compound & symmetry & case & expt. & method & remark & Debye temperature ΘD from the average sound velocity [K] \\
\hline
Mg2GeSiO6 & R3 & - & - & GGA-PBEsol & - & 793.8 \\
InTiN2 & #123 & - & - & GGA-PBEsol & - & 575.8 \\
Fe2Pd & #12 & - & - & PET-OMat-S (machine-learned potential) & not the ground state; doubtful: it relaxed to a cell whose proportions differ from the given one's by over 8% & 213.4 \\
Al3LuO6 & #146 & - & - & r²SCAN & - & 673.3 \\
ZnSiN2 & #156 & - & - & revPBE & - & 639.5 \\
TiZrN2 & #123 & - & - & GGA-PBEsol & - & 781.9 \\
KBiO2 & R-3m & - & - & LDA & - & 323.8 \\
polar orthorhombic ZrO2 & - & - & - & rigid-ion Morse (force field) & - & 747.6 \\
Al2GaSb3 & #156 & - & - & LDA & - & 284.9 \\
rock-salt SiC & #225 & - & SiC (3C, F-43m): Debye temperature = 1200 K & PET-OMat-S (machine-learned potential) & - & 1260 \\
PbIn & #166 & - & - & GGA-PBE & - & 102.9 \\
B2 RhFe & #221 & - & - & WC & - & 415.9 \\
Hf2LaNaO6 & #65 & - & - & GGA-PBE & - & 488.3 \\
TaP & #225 & - & - & PET-OMat-S (machine-learned potential) & - & 341.4 \\
ZnCrSSe & #8 & - & - & MACE-MPA-0 (machine-learned potential) & not the ground state; doubtful & 250.2 \\
MoNb & #65 & - & Nb0.5Mo0.5 (alloy, bcc, Im-3m): Debye temperature = 380 K (calorimetric) & MACE-MPA-0 (machine-learned potential) & - & 373.3 \\
BaKI3 & #148 & - & - & PET-OMat-S+D3(BJ) (machine-learned potential) & - & 72.66 \\
MnAl2 & #225 & - & - & r²SCAN & - & 357.9 \\
Cd2SeTe & #123 & at 1.5 gigapascals & - & GGA-PBEsol & - & 226.1 \\
GaIn2PAs2 & #44 & - & - & GGA-PBE & - & 273.7 \\
rutile-type NiF2 & - & - & Debye temperature = 459 K (single crystal, from elastic constants) & GGA-PBEsol & doubtful & 357.0 \\
GeSi9 & #44 & - & - & PET-OMAD-S (machine-learned potential) & - & 523.2 \\
Al2PAs & #160 & lattice parameters set to Ga2PAs values & - & GGA-PBEsol & - & 442.7 \\
Al2GaBSb4 & #25 & - & - & GGA-PBEsol & - & 286.1 \\